Measurements on unstrained InP (F-43m) find a volume of 25.41 Å³/atom (diffraction). Within GFN1-xTB (tight binding), wurtzite InP (ε_[0001] = +2%, uniaxial) is found to have a V/N of 27.0 Å³/atom.

Zr2Ti2NbN5 [C2/m] (under biaxial strain of -2% in the (001) plane) was studied in SCAN, where its D(E) averaged from about 0.2 eV below to about 0.2 eV above E_F equals 0.369 states/eV per atom.

Measurements on unstrained GaSb (sphalerite, F-43m) find a Poisson's ratio of 0.3. Measurements on unstrained GaSb (zincblende, F-43m) find a shear modulus of 35.4 GPa (isotropic polycrystal average) and a Young's modulus of 88 GPa (isotropic polycrystal average). Within DFT (PBE), GaSb [F-43m] (in the unit cell of InSb) is found to have a Hill-averaged shear modulus G_H of 20.39 GPa, an isotropic Young's modulus in the Voigt–Reuss–Hill (VRH) scheme of 42.21 GPa, an elastic modulus C11 of 38.01 GPa, an elastic modulus C12 of 3.69 GPa, an elastic modulus C44 of 22.88 GPa and a Poisson's ratio from the Hill-averaged bulk and shear moduli of 0.035.

Within revPBE, RbAuO2 [Cmcm] (+0.8% biaxial strain in the (001) plane) is found to have an elastic strain energy of 0.479 meV per atom and a ⟨σ_∥⟩ (tension positive) of 0.374 GPa.

Within DFT (PBE), B6P [R-3m] (under an applied pressure of 1.5 GPa) is found to have a V/N of 8.7 Å³/atom.

ZrSi3C4 [Pm] (under an applied pressure of 3 GPa) was studied in PET-OMat-S (machine-learned potential), where its V/N equals 12.7 Å³/atom.

Within SevenNet-l3i5 (machine-learned potential), AuCu9In2 [P3m1] is found to have a formation energy per atom of 0.17 eV per atom.

Within DFT (PBEsol), Al2NbRu3 [P4/mmm] is found to have a mass per unit volume of 8.887 g/cm3, a mean nearest-neighbour (NN) spacing of 2.617 Å, a unit cell dimension a of 3.061 Å, a lattice parameter c of 8.975 Å and a mean Al-site bond distance (CN = 8) of 2.621 Å.

FeCo7 [Fmmm] (under biaxial strain of -2% in the (010) plane) was studied in MACE-MPA-0 (machine-learned potential), where its V/N equals 10.9 Å³/atom.

K2BiNbO6 [P4/mmm] was studied in DFT (PBE) (remark: doubtful: it includes the strain energy of another functional's geometry), where its formation energy per atom equals -1.79 eV per atom.

Within PBE+D3(BJ), HfPtTe4 [P2/m] is found to have a lowest zone-centre optic mode frequency (negative when imaginary) of -80.05 cm⁻¹.

monoclinic CoSb2 [P21/c] (+2.4% uniaxial strain along [100], other dimensions held) was studied in DFT (LDA), where its D(E) averaged from about 0.4 eV below to about 0.4 eV above E_F equals 0.308 states/eV per atom.

In the lab, SiO2 (amorphous, fused silica) shows a band gap of 9.0 eV (298 K). SiO2 [C2] was studied in DFT (LDA), where its calculated band gap equals 5.64 eV.

Within DFT (PBE), InBNSb [R3m] is found to have a formation energy per atom of 0.14 eV per atom.

Within DFT (LDA), Zr2Br5Cl3 [P1] is found to have a V/N of 28.3 Å³/atom.

In the lab, unstrained ZnS (P63mc) shows a volume of 19.81 Å³/atom (diffraction). wurtzite ZnS (ε_[11-20] = -3%, uniaxial) was studied in DFT (LDA), where its V/N equals 18.8 Å³/atom.